According to PBEsol+U, ClNRe (No. 129) has a mean density of states in a window of roughly ±0.2 eV centred on EF of 0.810 states/eV per atom, an electron spin polarization in an energy window around EF of -1.92 % and a maximum local spin moment of 0.346 Bohr magnetons. At the BEEF-vdW level, UPt2Sn (P63/mmc) (+1.6% biaxial strain in the (0001) plane) shows a mean density of states in a window of roughly ±0.2 eV centred on EF of 1.269 states/eV per atom, an electron spin polarization in an energy window around EF of 39.46 % and a maximum local spin moment of 2.160 Bohr magnetons. At the optPBE-vdW level, chrome carbide (No. 63) shows a mean density of states in a window of roughly ±0.2 eV centred on EF of 0.718 states/eV per atom. According to vdW-DF-cx, NbSSe5Ti2 (No. 156) (+1% equibiaxial strain in (0001)) has a mean density of states in a window of roughly ±0.2 eV centred on EF of 0.462 states/eV per atom. According to AM05, SbTa5 (No. 189) has a mean density of states in a window of roughly ±0.2 eV centred on EF of 0.955 states/eV per atom. According to DFT (PBEsol), molybdenum iron boride (No. 127) has a mean density of states in a window of roughly ±0.2 eV centred on EF of 0.527 states/eV per atom, an electron spin polarization in an energy window around EF of -37.41 % and a maximum local spin moment of 1.600 Bohr magnetons. According to DFT (PBEsol), Ni4Pt (No. 87) (+1.6% equibiaxial strain in (001)) has a mean density of states in a window of roughly ±0.2 eV centred on EF of 1.537 states/eV per atom, an electron spin polarization in an energy window around EF of -73.47 %, a maximum local spin moment of 0.638 Bohr magnetons, a spin-orbit-induced magnetic anisotropy energy (positive for an easy axis) of -0.332 meV/atom, a magnetocrystalline anisotropy energy density (positive for an easy axis) of -4.611 MJ/m³ and a μ_orb of the most magnetic element of 0.027 Bohr magnetons. According to rev-vdW-DF2, Sn3STe5 (P3m1) has a mean density of states in a window of roughly ±0.2 eV centred on EF of 0.581 states/eV per atom. According to PBEsol+SOC, BiMnRb (No. 129) (remark: not the ground state) has a mean density of states in a window of roughly ±0.2 eV centred on EF of 0.714 states/eV per atom, a maximum local spin moment of 4.003 Bohr magnetons and a magnitude of the largest atomic orbital magnetic moment of 0.087 Bohr magnetons. Experiment gives it an ordered moment of 4.24 μB (powder, for Mn, 4.2 K, neutron diffraction). At the MS-PBEl level, Fe5Sn (P-3m1) shows a mean density of states in a window of roughly ±0.2 eV centred on EF of 0.611 states/eV per atom, an electron spin polarization in an energy window around EF of -35.74 % and a maximum local spin moment of 2.642 Bohr magnetons. According to DFT (PBEsol), CrMoV8 (No. 12) (with the lattice vectors of TaV8Mo) has a mean density of states in a window of roughly ±0.2 eV centred on EF of 1.474 states/eV per atom. According to DFT-LDA, NbCoSe2 (P-4m2) has a mean density of states in a window of roughly ±0.2 eV centred on EF of 0.795 states/eV per atom, an average band velocity magnitude at EF of 1.602 10⁵ m/s, a maximum local spin moment of 0.000 Bohr magnetons and an electron spin polarization in an energy window around EF of -0.86 %.